Computed values

| Compound | Symmetry | Case | expt. | Functional | Remark | Calculated VBM–CBM gap [eV] |
|---|---|---|---|---|---|---|
| VF$_3$ | #62 | - | - | hybrid DFT (HSE06) | - | 2.71 |
| ZrInSn (001) surface | #63 | 6.2 Å thin film | - | v2-sregTM | - | 0.00 |
| Sr$_2$Cu | #140 | - | - | DFT (r2SCAN) | - | 0.00 |
| MgCd2S3 | - | (10-10) film, about 10 Å thick ({211} on the underlying cubic axes) | - | WC | - | 0.62 |
| Ta$_5$Nb$_2$Co$_6$ | #166 | - | - | hybrid DFT (HSE06) | - | 0.00 |
| PdNiF$_6$ (11$\bar{2}$0) surface | #148 | 12.3 Å thin film | - | HISS | - | 3.68 |
| CaMgY$_2$ | #123 | - | - | hybrid DFT (HSE06) | - | 0.00 |
| TiPdIn (10$\bar{1}$0) surface | #189 | 17.6 Å thin film | - | hybrid DFT (HSE06) | - | 0.00 |
| Zr$_2$Sn$_3$S$_3$Se$_7$ | #8 | 2D sheet, 2 layers thick | - | BEEF-vdW | doubtful: the gap is so narrow that the bands may be crossed or inverted | 0.07 |
| GeBiTe$_3$ | #162 | 2D sheet, 2 layers thick | - | GW (G0W0 from r²SCAN) | - | 1.53 |
| BaTiRhP2(100) surface | I-4m2 | 5.9 Å thick film | - | BEEF-vdW | - | 0.00 |
| NaAgC2 | P4/mmm | (110) surface, 10.5 Å film | - | GW (G0W0 from r²SCAN) | - | 3.75 |
| lacunar spinel V$_4$GaSe$_8$ (001) surface | #216 | 5.0 Å thin film | bulk V4GaSe8 (cubic lacunar spinel, F-43m): band gap 0.17 eV (single crystal, 300 K, infrared reflectivity) | DFT-PBEsol | doubtful: so small a gap may close between the k-points | 0.08 |
| Hf$_4$GaAsN$_2$ (11$\bar{2}$0) surface | #187 | 6.6 Å thin film | - | hybrid DFT (HSE06) | - | 0.00 |
| VB$_3$ (11$\bar{2}$0) surface | #166 | 5.8 Å thin film | - | HSEsol | - | 0.00 |
| RbMo3Se3 | P63/m | (0001) surface, 8.9 Å film | - | hybrid DFT (HSE06) | - | 0.69 |
| MgZr3Ti2 | P4/mmm | (110) surface, 6.4 Å film | - | r²SCAN+SOC | - | 0.00 |
| Li$_4$TeSeO$_8$ | #17 | - | - | GW (G0W0 from r²SCAN) | - | 4.81 |
| CaCu$_2$AsSb | #156 | - | - | hybrid DFT (HSE06) | - | 0.00 |
| SrAsH (110) surface | #11 | 12.6 Å thin film | - | hybrid DFT (HSE06) | - | 1.50 |
| tetragonal CeC$_2$ (110) surface | - | 13.1 Å thin film | bulk CeC2 (CaC2 type, I4/mmm): band gap 0 eV (metallic, no gap) | hybrid DFT (HSE06) | - | 0.00 |
| Y$_4$CuIn (010) surface | #11 | 13.9 Å thin film | - | r²SCAN+SOC | - | 0.00 |
| Co$_2$Al$_5$ (11$\bar{2}$0) surface | #166 | 6.9 Å thin film | - | BEEF-vdW | - | 0.00 |
| InAuZrTe3 | P21/m | (010) surface, 6.1 Å film | - | HISS | - | 0.00 |